4H-CSi was studied in GGA-PBEsol, where its computed largest gap near EF equals 2.109 eV and its computed ε(lowest unoccupied) − ε(highest occupied) equals 2.109 eV. As measured, it has a band gap of 3.26 eV (4H, indirect).
Within GGA-PBEsol, substitutional gallium on the silicon site (GaSi) (site 2 of 7) in Ge3Si7 in Cm (1 in 21) is found to have a computed largest gap near EF of 0.203 eV and a computed ε(lowest unoccupied) − ε(highest occupied) of 0.000 eV. When Si0.70Ge0.30 (alloy, amorphous) is measured, the optical gap is 1.5 eV (film, hydrogenated amorphous alloy).
Within GGA-PBEsol, intermetallic MnFeNi2 in I-4m2 (remark: not the ground state; doubtful) is found to have an electronic density of states near the Fermi level (within about 0.2 eV) of 0.796 states/eV per atom and a mean Fermi speed of 2.816 10⁵ m/s.
Within GGA-PBEsol, Al3Ge3H3PbSr2 in R3 is found to have a GH of 36.78 GPa, a Hill-averaged Young's modulus of 89.30 GPa, a frequency of the highest optical mode at Γ in the computed cell of 1273 cm⁻¹, a Poisson's ratio (Voigt–Reuss–Hill average) of 0.214, a longitudinal sound speed in the polycrystalline material of 4.481 km/s and a vt (polycrystal) of 2.704 km/s.
Within GGA-PBEsol, the (010) facet of TiSi (titanium silicide) in Cmmm (6.2 Å film) is found to have a nearest-neighbor distance averaged over all atoms of 2.618 Å, a film thickness measured between the outermost atomic centers of 4.114 Å and a minimum interatomic distance of 2.617 Å.
A sheet of SSb4SeTe4 in Pm (1 layer) was studied in PBE+D3(BJ), where its energy of cleavage equals 0.46 J m⁻².
Within HSE06@PBE, AlIn2P2Sb(100) in Imm2 (8.4 Å film) is found to have a computed E_gap of 1.59 eV.
Within DFT-LDA, a sheet of TaMoSe4 (tantalum molybdenum selenide) in Cm (4 layers) is found to have an electronic density of states near the Fermi level (within about 0.2 eV) of 0.569 states/eV per atom.
Within DFT-LDA, Ge2N8Si3Sn in C2 (remark: doubtful) is found to have a hole effective mass mh* harmonically averaged over directions of 1.289 m₀.
Within HSE06@PBE, neutral sulfur on the tellurium site (STe) in Li3NbS2Te2 in Cmm2 (32-atom cell) is found to have a computed largest gap near EF of 2.092 eV and a computed ε(lowest unoccupied) − ε(highest occupied) of 2.092 eV.
Within GGA-PBEsol, a neutral silicon monovacancy (VSi) (site 1 of 4) in GeN8Si4Sn in Pm (28-atom cell) is found to have a computed largest gap near EF of 1.628 eV and a computed ε(lowest unoccupied) − ε(highest occupied) of 0.000 eV.
Within r²SCAN, hexagonal WO3 in P6/mmm is found to have a V/N of 14.9 A^3/atom. Experimentally, it has a volume of 14.99 Å³/atom (diffraction).